Calculated properties

ordered Ta0.5Nb0.5As0.5P1.5 [No. 8] was studied in DFT (PBEsol) (remark: without LO-TO splitting), where its highest optical phonon frequency at Γ equals 392 cm-1.
Within HSE06 hybrid DFT, La2CuPS5 [Ima2] (remark: without LO-TO splitting) is found to have a highest optical phonon frequency at Γ of 496 cm-1.
RhY3Zn2 [No. 123] was studied in DFT (PBEsol) (remark: without LO-TO splitting), where its highest optical phonon frequency at Γ equals 187 cm-1.
Within DFT (PBEsol), AgAlTe3Zn [No. 8] (remark: without LO-TO splitting) is found to have a highest optical phonon frequency at Γ of 325 cm-1.
Within r2SCAN meta-GGA, PdAuNiSn2 [P3m1] (+0.5% biaxial strain in the (10-10) plane) (remark: without LO-TO splitting) is found to have a highest optical phonon frequency at Γ of 206 cm-1.
LiLuNiSn [No. 216] (-2% (001) biaxial strain) was studied in r2SCAN meta-GGA (remark: without LO-TO splitting), where its highest optical phonon frequency at Γ equals 398 cm-1.
Ga2V2Y [No. 139] was studied in r2SCAN meta-GGA (remark: without LO-TO splitting), where its highest optical phonon frequency at Γ equals 276 cm-1.
B19 IrMo was studied in DFT (PBEsol) (remark: without LO-TO splitting), where its highest optical phonon frequency at Γ equals 226 cm-1.
Within r2SCAN meta-GGA, ordered KSe0.75S0.25 [No. 156] (remark: without LO-TO splitting) is found to have a highest optical phonon frequency at Γ of 357 cm-1.
Within DFT (PBEsol), CaS4Te2Zn5 [No. 156] (remark: without LO-TO splitting) is found to have a highest optical phonon frequency at Γ of 331 cm-1.
nickel germanide [No. 198] was studied in MACE-MPA-0 (machine-learned potential) (remark: without LO-TO splitting), where its highest optical phonon frequency at Γ equals 215 cm-1.
Within HSE06 hybrid DFT, La2PdCuGe2 [P-6m2] (+0.8% uniaxial strain along [1-100]) (remark: without LO-TO splitting) is found to have a highest optical phonon frequency at Γ of 218 cm-1.
ordered CdS0.25Se0.75 [No. 156] was studied in r2SCAN meta-GGA (remark: without LO-TO splitting), where its highest optical phonon frequency at Γ equals 273 cm-1.
Within r2SCAN+rVV10, 2H-tungsten ditelluride ([0001] axis strained by +1.6%, remaining dimensions unchanged) (remark: without LO-TO splitting) is found to have a highest optical phonon frequency at Γ of 246 cm-1.
B2 ruthenium monosilicide was studied in PET-OMAD-S (machine-learned potential) (remark: without LO-TO splitting), where its highest optical phonon frequency at Γ equals 241 cm-1.
Measurements on unstrained NiS2 (Pa-3) find a highest zone-centre phonon of 490 cm⁻¹ (Raman). Within r2SCAN+rVV10, nickel disulfide [No. 164] (in the unit cell of NiSe2) (remark: without LO-TO splitting) is found to have a highest optical phonon frequency at Γ of 332 cm-1.
TaIr [Cmmm] was studied in HSE12s (remark: without LO-TO splitting), where its highest optical phonon frequency at Γ equals 190 cm-1.
S2Sc3Se2 [No. 12] (+1% (001) biaxial strain) was studied in MACE-MPA-0 (machine-learned potential) (remark: without LO-TO splitting), where its highest optical phonon frequency at Γ equals 273 cm-1.
Within HSE06 hybrid DFT, Nb6PtW [No. 139] (remark: without LO-TO splitting) is found to have a highest optical phonon frequency at Γ of 249 cm-1.
Within CHGNet 0.3.0 (machine-learned potential), NbNi8V3 [No. 71] (-0.5% (001) biaxial strain) (remark: without LO-TO splitting) is found to have a highest optical phonon frequency at Γ of 245 cm-1.
Within r2SCAN meta-GGA, ordered Sr0.5Ca0.5CdSn [No. 156] (in the unit cell of SrCaZn2Sn2) (remark: doubtful: it relaxed to a cell whose proportions differ from the given one's by over 8%; without LO-TO splitting) is found to have a highest optical phonon frequency at Γ of 204 cm-1.
Within r2SCAN meta-GGA, BiLaO2Se [No. 11] (uniaxial strain ε = -3% along [001]) (remark: without LO-TO splitting) is found to have a highest optical phonon frequency at Γ of 441 cm-1.
Experimentally, InSb (F-43m) has a highest zone-centre phonon of 179.5 cm⁻¹ (300 K, THz-TDS and far-FTIR reflectivity). indium antimonide [No. 136] was studied in r2SCAN meta-GGA (remark: without LO-TO splitting), where its highest optical phonon frequency at Γ equals 189 cm-1.
Within PET-OMat-S+D3(BJ) (machine-learned potential), boron trichloride [No. 176] (at a pressure of 4 GPa) (remark: without LO-TO splitting) is found to have a highest optical phonon frequency at Γ of 933 cm-1.